Computed values

Q: What does PBEsol give for alpha-Ga₂O₃ [R3̄c, no. 167]?
A: The volume per atom is 9.7 Å³ per atom.
Experiment gives Ga2O3 (C2/m) a volume of 10.44 Å³/atom (273 K, diffraction).